Simulation summary

LDA run on CsPtGe3 (space group I4mm) finished: volume = 22 Å³ per atom
PET-MAD-S 1.6 (machine-learned potential) run on orthorhombic ordered Sn0.125Si0.875 (space group Pmm2), pressure: 2 GPa finished: volume = 21 Å³ per atom
SevenNet-0 (machine-learned potential) run on Ge2HfTiO6 (space group Pmm2) finished: volume = 13 Å³ per atom
PBE run on Ga2SbF (space group R-3m) finished: volume = 19 Å³ per atom
MACE-MPA-0 (machine-learned potential) run on orthorhombic ordered Ga0.5Al0.5As0.5Sb0.5 (space group Pmm2), +2% [100] uniaxial strain finished: volume = 27 Å³ per atom
PBE+U run on monoclinic Li4Fe2O5 (space group C2/c) finished: volume = 14 Å³ per atom
PET-OMAD-S (machine-learned potential) run on tetragonal ScInSe3 (space group I-4m2), ε_biax = +1.5% in the (001) plane finished: volume = 26 Å³ per atom
PBE+U run on orthorhombic EuRhTl (space group Pnma) finished: volume = 24 Å³ per atom
r2SCAN+D3(BJ) run on orthorhombic AgNO2 (silver nitrite) (space group Imm2), -1.2% [100] uniaxial strain finished: volume = 13 Å³ per atom; vs expt.: unstrained AgNO2 (Imm2): volume 14.10 Å³/atom (diffraction)
CHGNet 0.3.0 (machine-learned potential) run on cinnabar-type cadmium telluride (space group P3_121), ε_biax = -3% in the (10-10) plane finished: volume = 32 Å³ per atom; vs expt.: unstrained CdTe (F-43m): volume 34.01 Å³/atom (diffraction)
SevenNet-l3i5 (machine-learned potential) run on tetragonal Ba2FeTaO6 (barium iron tantalate) (space group P4/mmm) finished: volume = 14 Å³ per atom
vdW-DF2 run on tetragonal ordered W0.5Mo0.5 (space group I4_1/amd) finished: volume = 17 Å³ per atom
PET-OMat-S (machine-learned potential) run on tetragonal ScNbO4 (scandium niobate) (space group P-4m2), pressure: 10 GPa finished: volume = 10 Å³ per atom
LDA run on trigonal In2AlAs2Sb (space group P3m1), pressure: 3 GPa finished: volume = 27 Å³ per atom
LDA run on ZrNbO4 (space group P4/mmm), +0.8% uniaxial strain along [001] finished: volume = 10 Å³ per atom
AM05 run on titanium dioxide(B) (space group C2/m), +1.2% [001] uniaxial strain finished: volume = 12 Å³ per atom; vs expt.: unstrained TiO2 (P42/mnm): volume 10.41 Å³/atom (diffraction)
Vashishta (force field) run on α-quartz SiO2 (space group P3221) finished: volume = 13 Å³ per atom; vs expt.: volume 12.58 Å³/atom (diffraction)
PBEsol run on tetragonal Bi2O2Se (bismuth oxyselenide) (space group I4/mmm) finished: volume = 18 Å³ per atom; vs expt.: volume 18.49 Å³/atom (diffraction)
PBE+U run on trigonal K3GdV2O8 (space group P-3m1) finished: volume = 18 Å³ per atom
PBE run on Hf3TiO8 (space group P-4m2), at 12 GPa finished: volume = 10 Å³ per atom
PBE run on α-zirconium monosilicide (space group Pnma), ε_biax = -0.75% in the (010) plane finished: volume = 18 Å³ per atom; vs expt.: unstrained ZrSi (Pnma): volume 17.41 Å³/atom (diffraction)
GFN1-xTB (tight binding) run on rhombohedral ordered In0.5Ga1.5O3 (space group R3), -0.75% [0001] uniaxial strain finished: volume = 11 Å³ per atom
rigid-ion Morse (force field) run on tetragonal ordered Ba0.5Sr0.5Zr0.5Ti0.5O3 (space group I-4) (remark: doubtful) finished: volume = 13 Å³ per atom
SevenNet-l3i5 (machine-learned potential) run on monoclinic In8N7P (space group Cm) finished: volume = 17 Å³ per atom